{"formula": "CsAgF3", "sg": "I4/mcm", "case": "(1 0 1) slab, terminated by a half-occupied layer of CsF over F, from the bulk band edges", "xc": "HSE06", "EA [eV]": 5.03}
{"formula": "BaTb2S4", "sg": "Pnma", "case": "(1 0 0) slab, terminated by Ba over S, from the bulk band edges", "xc": "r²SCAN+rVV10", "remark": "4f levels left out", "EA [eV]": 2.52}
{"formula": "rock-salt SrSe", "sg": "Fm-3m", "case": "(210) surface, ending in SrSe over SrSe, from the bulk band edges", "xc": "r²SCAN+rVV10", "EA [eV]": 2.24, "experimental value": "SrSe (Fm-3m): electron affinity 1.77 eV (temperature dependence of conductivity and thermionic emission)"}
{"formula": "CuV2O6", "sg": "P-1", "case": "(0 1 1) slab, terminated by O over V, from the bulk band edges", "xc": "HSE06", "EA [eV]": 6.41}
{"formula": "Ag2AsPSe4", "sg": "P1", "case": "(1 -1 0) slab, terminated by Ag over Se, from the bulk band edges", "xc": "r²SCAN+rVV10", "EA [eV]": 4.04}
{"formula": "BaO", "sg": "P6_3/mmc", "case": "(0001) slab, terminated by BaO over BaO, from the bulk band edges", "xc": "r²SCAN+rVV10", "EA [eV]": 0.71, "experimental value": "BaO (Fm-3m): electron affinity 1.3 eV"}
{"formula": "Na3AlH6", "sg": "P21/c", "case": "(10-1) surface, ending in H over H, from the bulk band edges", "xc": "HSE06", "EA [eV]": 1.41}
{"formula": "CaMoO4", "sg": "I41/amd", "case": "(110) surface, ending in 2 O over CaMo, from the bulk band edges", "xc": "HSE06", "EA [eV]": 3.72}
{"formula": "In3AlP4", "sg": "P-43m", "case": "(110) surface, ending in InAlP2 over P, from the bulk band edges", "xc": "r2SCAN", "EA [eV]": 3.94}
{"formula": "Ba3Mo2O2(PO4)4", "sg": "P-1", "case": "(0 1 -1) slab, terminated by O (out of BaO2P) over O, BaOP (out of BaO2P) and 2 O, from the bulk band edges", "xc": "HSE06", "EA [eV]": 3.87}
{"formula": "Cu2ZnO4", "sg": "Fd-3m", "case": "(3 1 1) slab, terminated by Cu over 3 O, from the bulk band edges", "xc": "HSE06", "EA [eV]": 5.26}
{"formula": "ScCrN2", "sg": "R-3m", "case": "(10-11) slab, terminated by a half-occupied layer of N over a half-occupied layer of Cr, a half-occupied layer of N and Sc, from the bulk band edges", "xc": "r2SCAN", "EA [eV]": 3.27}
{"formula": "Ge3Sb4O12", "sg": "I-43d", "case": "(1 1 0) slab, terminated by O over a half-occupied layer of Sb, O and Ge, from the bulk band edges", "xc": "r2SCAN", "EA [eV]": 2.70}
{"formula": "BiInO4", "sg": "P2/c", "case": "(1 1 0) slab, terminated by 2 O over BiIn, from the bulk band edges", "xc": "r2SCAN", "EA [eV]": 7.33}
{"formula": "Ca2SeS", "sg": "R-3m", "case": "(10-17) slab, terminated by a half-occupied layer of Se over Ca, from the bulk band edges", "xc": "r2SCAN", "EA [eV]": 2.87}
{"formula": "Ca2ZrSi4O12", "sg": "P2_1/m", "case": "(1 0 0) slab, terminated by Ca over 4 O, 4 Si, 2 O, O, O, 4 O and Ca2Zr2, from the bulk band edges", "xc": "r2SCAN", "EA [eV]": 2.86}
{"formula": "Cu2CdSiSeS3", "sg": "Cm", "case": "(0 1 0) slab, terminated by Cu over S, from the bulk band edges", "xc": "HSE06", "EA [eV]": 4.18}
{"formula": "CuMg2GaS4", "sg": "I-42m", "case": "(1 1 0) slab, terminated by CuGaS2 over Mg2S2, from the bulk band edges", "xc": "HSE06", "EA [eV]": 3.61}
{"formula": "CdSnAsP", "sg": "I2_12_12_1", "case": "(1 1 0) slab, terminated by CdSnP2 over CdSnAs2, from the bulk band edges", "xc": "r²SCAN+rVV10", "EA [eV]": 4.81}
{"formula": "Ba4In6O13", "sg": "Iba2", "case": "(1 0 0) slab, terminated by a half-occupied layer of O over O, from the bulk band edges", "xc": "HSE06", "EA [eV]": 4.32}
{"formula": "monticellite (CaMgSiO4)", "sg": "Pnma", "case": "(110) surface, ending in SiO over 2 O and O, from the bulk band edges", "xc": "HSE06", "EA [eV]": 1.18}
{"formula": "SrCa3F8", "sg": "Pm-3m", "case": "(1 1 0) slab, terminated by Ca2F4 over SrCaF4, from the bulk band edges", "xc": "r2SCAN", "EA [eV]": 0.10}
{"formula": "steedeite (NaMn2H2Si3BO11)", "case": "(0 0 1) slab, terminated by H (out of NaH) over O, B, O, HO, O, O, Na (out of NaH), Si, Si and O, from the bulk band edges", "xc": "HSE06", "EA [eV]": 2.64}
{"formula": "Sr(XeF2)3(PF6)2", "sg": "C2/m", "case": "(100) surface, ending in 3 F over F, 2 Xe, F, 2 Xe, F (out of 3 F) and F, from the bulk band edges", "xc": "r²SCAN+rVV10", "EA [eV]": 5.14}
{"formula": "Ba(NO3)Cl", "sg": "Pnma", "case": "(101) surface, ending in 3 O over Ba, from the bulk band edges", "xc": "HSE06", "EA [eV]": 2.70}
{"formula": "GaN", "case": "(10-10) slab, terminated by GaN over GaN, from the bulk band edges", "xc": "HSE06", "EA [eV]": 3.19, "experimental value": "electron affinity 4.06 eV ((10-10) face, scanning tunnelling spectroscopy in vacuum)"}
{"formula": "Zn3Te2Se", "sg": "Cc", "case": "(13-3) surface, ending in Zn over Zn4Te4Se2, from the bulk band edges", "xc": "HSE06", "EA [eV]": 3.55}
{"formula": "ZnAl2SeS3", "sg": "P1", "case": "(0 0 1) slab, terminated by a half-occupied layer of Al over Se, from the bulk band edges", "xc": "r2SCAN", "EA [eV]": 3.51}
{"formula": "theta-Al2O3", "case": "(2 0 -1) slab, terminated by Al over O, from the bulk band edges", "xc": "HSE06", "EA [eV]": 2.55, "experimental value": "Al2O3 (phase not stated): electron affinity 1.92 eV"}
{"formula": "Ga3AlSb4", "sg": "P-43m", "case": "(110) surface, ending in Ga2Sb2 over GaAlSb2, from the bulk band edges", "xc": "HSE06", "EA [eV]": 3.85}
{"formula": "Cs4PbO4", "sg": "P21/c", "case": "(100) surface, ending in CsO over Cs, from the bulk band edges", "xc": "HSE06", "EA [eV]": 0.86}
{"formula": "CaCuP4O12", "sg": "C2/c", "case": "(1 1 -1) slab, terminated by O (out of PO) over a half-occupied layer of P, 3 O, P (out of PO) and O, from the bulk band edges", "xc": "HSE06", "EA [eV]": 5.90}